DFT results

## GaLuB2O6 in R-3
AM05 results
computed band-gap energy: 4.84 eV

## Ag12AuSb3 in Fmm2
r2SCAN results
remark: doubtful: the average over energy may be far from the value at the Fermi level itself, and can even change the other way
density of states within about 0.4 eV of the Fermi energy: 0.236 states/eV per atom

## Ni3Co4Pt in Pmm2, (010)-plane biaxial strain: +2%, cell clamped out of plane
EAM (force field) results
strain energy: 10.37 meV atom⁻¹
average in-plane stress (tensile positive): 6.929 GPa

## double perovskite TaLa2LiO6
PBEsol results
static dielectric constant: 30.7

## Ag3NiPt2 in C2/m
HSE06 results
density of states within about 0.2 eV of the Fermi energy: 0.403 states/eV per atom

## CuMo2Ti in P4mm
PET-OMat-S (machine-learned potential) results
bulk modulus B0: 177 GPa

## MgHCl in P63/mmc, under biaxial strain of +1.5% in the (11-20) plane
GLLB-SC results
reciprocal of the direction-averaged inverse hole effective mass: 1.039 m_e

## Zn5HgTe6 in P1
r2SCAN results
density: 6.671 g/cm³
mean NN distance: 2.696 Å
a-axis lattice constant: 4.370 Å
lattice parameter b: 7.490 Å
lattice parameter c: 10.73 Å
average distance from the Te site to the atoms in its nearest-neighbour shell: 2.718 Å

## Cs3H2F in Fmmm
SOGGA11 results
volume: 44.0 Å3/atom

## Al3PAs2 in P-3m1
PBEsol results
bulk modulus B0: 95 GPa

## Ni4S in P-421c
PBEsol results
bulk modulus B0: 207 GPa

## Mo5W2 in I4/mmm
SevenNet-l3i5 (machine-learned potential) results
G_Hill: 54.64 GPa
E_Hill: 153.9 GPa
elastic stiffness constant C11: 382.9 GPa
elastic stiffness constant C12: 228.3 GPa
elastic stiffness constant C13: 230.9 GPa
elastic stiffness constant C33: 384.0 GPa

## Li2MgZnN2 in R3m
HSEsol results
computed band-gap energy: 2.61 eV

## HfSi4C5 in R3m
MACE-MPA-0 (machine-learned potential) results
volume: 11.7 Å3/atom

## Al2Ta5W in P-4m2
HSE06 results
density of states within about 0.2 eV of the Fermi energy: 1.077 states/eV per atom

## Zn2CuP2O8 in P-1, under biaxial strain of -3.6% in the (100) plane
HSE06 results
computed band-gap energy: 3.76 eV

## GeSeS in P4/mbm
PBEsol results
density of states within about 0.4 eV of the Fermi energy: 0.156 states/eV per atom

## Ti2AuAl in I4/mmm, on the lattice of Hf2AuAl
r2SCAN results
computed band-gap energy: 0.00 eV

## NpNa5O6 in C2/m, (100)-plane biaxial strain: +2.25%, cell clamped out of plane
HSE06 results
computed direct band gap: 3.287 eV

## alpha-O in C2/m, +1% uniaxial strain along [010]
r²SCAN+D3(BJ) results
largest atomic spin magnetic moment: 0.659 Bohr magnetons
strain energy: 0.031 meV atom⁻¹
uniaxial stress (+ tensile, − compressive): 0.054 GPa

## Lu4Sb3Se in Pmm2
PBEsol results
volume: 26.5 Å3/atom

## GaY3O6 in Cmc21, (001)-plane biaxial strain: +2%, cell clamped out of plane
HSE06 results
computed direct band gap: 5.352 eV
strain energy: 10.17 meV atom⁻¹
average in-plane stress (tensile positive): 5.880 GPa
experiment: unstrained GaY3O6 (Cmc21): band gap = 5.49 eV (powder, UV-visible absorption)

## MgHg2ZnTe4 in Pmm2, -3% uniaxial strain along [001], other dimensions held
HSE06 results
computed direct band gap: 1.254 eV
reciprocal of the direction-averaged inverse hole effective mass: 0.204 m_e
strain energy: 5.208 meV atom⁻¹
uniaxial stress (+ tensile, − compressive): -1.684 GPa

## TiSeO5 in C2/c
r2SCAN results
formation enthalpy: -1.75 eV/atom